| formula | symmetry | measured | method | volume [Å³/atom] |
|---|---|---|---|---|
| Ti2AgCu3 | P3m1 | - | MACE-MPA-0 (machine-learned potential) | 14.7 |
| tetragonal NbRuCu intermetallic | I4mm, tetragonal | - | DFT-PBEsol | 14.3 |
| tetragonal Sr$_2$InAu$_3$Sn$_4$ intermetallic | P$\bar{4}$m2, tetragonal | - | DFT-HSE06 | 25.8 |
| orthorhombic V$_4$NiPd$_2$ intermetallic | Cmmm, orthorhombic | - | MACE-MPA-0 (machine-learned potential) | 13.8 |
| orthorhombic strontium iron nitride (SrFeN$_2$) | Cmce, orthorhombic | - | optPBE-vdW | 14.2 |
| tetragonal Ti$_3$Mo$_2$Al intermetallic | P4/mmm, tetragonal | - | PET-OMat-S (machine-learned potential) | 16.1 |
| rhombohedral RhPt$_3$Pd$_3$ intermetallic | R$\bar{3}$, rhombohedral | - | SevenNet-0 (machine-learned potential) | 15.4 |
| monoclinic Ru$_4$Ni$_3$ intermetallic | C2/m, monoclinic | - | r²SCAN+rVV10 | 12.2 |
| SrScSn | P4/nmm | - | PET-OMAD-S (machine-learned potential) | 30.0 |
| monoclinic palladium zirconium molybdenum selenide (PdZrMoSe$_6$) | Cm, monoclinic | - | r²SCAN+D3(BJ) | 21.9 |
| L10 FeNi | P4/mmm, tetragonal | volume 11.49 Å³/atom (diffraction) | DFT-PBEsol | 10.8 |
| trigonal Cu$_4$Zn$_3$Al$_2$ intermetallic | P$\bar{3}$m1, trigonal | - | PET-OMat-S (machine-learned potential) | 13.2 |